GGA-PBE predicts that Al3N2Sb [P3m1] has a volume of 15.7 Å³/atom.
GGA-PBEsol predicts that MnNbO4 [Cmmm] (remark: not the ground state) has a volume of 11.1 Å³/atom.
GGA-PBE predicts that marcasite-type OsP2 has a volume of 15.0 Å³/atom. In the lab, it shows a volume of 14.64 Å³/atom (diffraction).
GGA-PBEsol gives TlGaTe2 [I4/mcm] (-4.5% uniaxial strain along [001]) a volume of 29.0 Å³/atom. In the lab, unstrained TlGaTe2 (I4/mcm) shows a volume of 30.48 Å³/atom (diffraction).
GGA-PBE gives Zr2VRu3Si3 [Amm2] (-1.2% biaxial strain in the (001) plane) a volume of 15.0 Å³/atom.
GGA-PBEsol predicts that Cs2NaCoF6 [Fm-3m] has a volume of 16.2 Å³/atom.
CHGNet 0.3.0 (machine-learned potential) predicts that rhombohedral Ba2BiTaO6 (+3% biaxial strain in the (10-10) plane) has a volume of 16.6 Å³/atom.
MACE-MPA-0+D3(BJ) (machine-learned potential) gives Ga3Al2AsSb4 [Cm] a volume of 27.5 Å³/atom.
GGA-PBE gives NiCu2 [Fm-3m] a volume of 13.7 Å³/atom.
GGA-PBEsol gives vacancy-ordered double perovskite Cs2SnCl6 a volume of 30.8 Å³/atom. In the lab, it shows a volume of 30.77 Å³/atom (diffraction).
DFT-LDA gives Ni2Al5 [I4/mmm] (+1.2% uniaxial strain along [110]) a volume of 13.5 Å³/atom.
GGA-PBEsol predicts that δ′-NbN [P6_3/mmc] (-0.8% biaxial strain in the (0001) plane) has a volume of 10.3 Å³/atom. When unstrained NbN (P63/mmc) is measured, the volume is 10.55 Å³/atom (diffraction).
GGA-PBE gives Sc2RuBiO6 [R3] a volume of 12.8 Å³/atom.
GGA-PBE predicts that Pb2ZrTiO6 [P4/mmm] (started as P4/mmm) has a volume of 13.6 Å³/atom.
PET-OMat-S (machine-learned potential) predicts that Pb6SeS5 [C2/m] (+1.5% biaxial strain in the (010) plane) has a volume of 28.1 Å³/atom.
GGA-PBEsol predicts that μ-Nb6Co7 (+2% biaxial strain in the (0001) plane) has a volume of 13.5 Å³/atom.
PET-OMat-S (machine-learned potential) predicts that Au2CuIn3Sn6 [P3m1] (-0.8% biaxial strain in the (0001) plane) has a volume of 25.9 Å³/atom.
CHGNet 0.3.0+D3(BJ) (machine-learned potential) predicts that defect chalcopyrite HgGa2Se4 [I-4] (-0.75% uniaxial strain along [001]) has a volume of 25.4 Å³/atom.
GGA-PBE gives Cd2TeSe [Cm] (+1.5% uniaxial strain along [010]) a volume of 32.8 Å³/atom.
SevenNet-l3i5 (machine-learned potential) gives InF3 [Fm-3m] a volume of 9.6 Å³/atom. Measurements on InF3 (R-3c) find a volume of 15.19 Å³/atom (diffraction).
GGA-PBE gives Zr2Ge2TeO [P4mm] a volume of 18.9 Å³/atom.
GGA-PBE predicts that Ge2HfSiN4O2 [P1] (+2% uniaxial strain along [010]) has a volume of 15.2 Å³/atom.
GGA-PBEsol gives SrPbBiTaO6 [Cm] a volume of 16.5 Å³/atom.
MACE-MPA-0 (machine-learned potential) gives TiMoSi4 [F222] (+2% uniaxial strain along [100]) a volume of 13.9 Å³/atom.